First-principles data

At the MVS level, MgMnSi [P4/nmm, tetragonal] (uniaxially strained by -1.2% along [001]) shows a magnetic moment of 0.95 μB/atom.

At the TASK level, C₈H₁₀N₂ [P2₁/c, monoclinic] (P = 8 GPa) shows a hole effective mass mh* harmonically averaged over directions of 1.183 m_0.

According to r2SCAN, Ga₇As₆Sb [R3m, rhombohedral] ((0001) biaxial strain, ε = +2%) has an average volume per atom of 24.4 Å³/atom.

At the M06-SX level, ordered Mg₀.₂₅Hg₀.₇₅S [R3m, rhombohedral] ((0001) biaxial strain, ε = +0.8%) shows a theoretical Eg^dir of 1.079 eV.

According to PET-OMAD-S (machine-learned potential), Y₄Pt₃Ga [Pmm2, orthorhombic] ((001) biaxial strain, ε = +1%) has an elastic strain energy of 1.470 meV/atom and an average in-plane stress (tensile positive) of 1.057 GPa.

When BiNbO4 (P-1) is measured, the volume is 13.55 Å³/atom (diffraction). According to r2SCAN, BiNbO4 [P2/c] has an average volume per atom of 13.2 Å³/atom.

According to r2SCAN, Ga2Al2PSb3 [P1] has an average volume per atom of 26.7 Å³/atom.

According to LDA, InTe₂ [Pa3̄, cubic] (remark: doubtful: it includes the strain energy of another functional's geometry) has a formation energy of -0.04 eV/atom.

According to HSE06, Hf₂FePtSb₂ [I4̄2d, tetragonal] ((001) biaxial strain, ε = +2.4%) has an average volume per atom of 20.3 Å³/atom.

At the CAM-B3LYP level, Sc2S2Te [P-3m1] shows a theoretical bandgap of 4.28 eV.

According to PET-OMat-S (machine-learned potential), Li₂S (dilithium sulfide) [P6₃/mmc, hexagonal] has a VRH shear modulus G of 24.46 GPa, a VRH-averaged elastic modulus E of 60.64 GPa, an energy difference ΔE with respect to the Fm3̄m phase of 174.3 meV/atom, a Poisson's ratio (Hill) of 0.240, a polycrystalline longitudinal sound velocity of 6.641 km s⁻¹ and a speed of sound (shear waves, polycrystal) of 3.887 km s⁻¹.

According to rVV10, C₂N₂S₂Se [Pnma, orthorhombic] (P = 1.5 GPa) has a hole effective mass mh* harmonically averaged over directions of 1.881 m_0.

At the r2SCAN level, Cs₂SnPbSe₆ [P1, triclinic] (under biaxial strain of +2% in the (001) plane, other dimensions fixed) shows a mean distance to the closest neighbouring atom of 2.790 angstrom, a shortest Se–neighbor distance in the first coordination shell of 2.391 angstrom and a longest Se–neighbour distance in the first coordination sphere of 2.855 angstrom.

At the HSE06 level, Cs₂MgSnP₂ [P4̄m2, tetragonal] shows a theoretical bandgap of 0.00 eV.

According to HSE06, Zr4AsP3 [Pm-3m] (on the lattice of Am4AsP3) (remark: doubtful) has a density of states within about 0.2 eV of the Fermi energy of 0.471 states/eV per atom.

Measurements on unstrained Ca2B2SiO7 (P-421m) find a = 7.125, c = 4.818 Å (diffraction). At the r2SCAN level, okayamalite (Ca₂B₂SiO₇) (uniaxially strained by -1% along [100]) shows a length of lattice vector c of 4.829 angstrom, a crystal density of 3.310 g/cc, a mean distance to the closest neighbouring atom of 1.635 angstrom, a shortest B–neighbor distance in the first coordination shell of 1.386 angstrom, a longest B–neighbour distance in the first coordination sphere of 1.585 angstrom and a mean transverse normal strain of 0.255 %.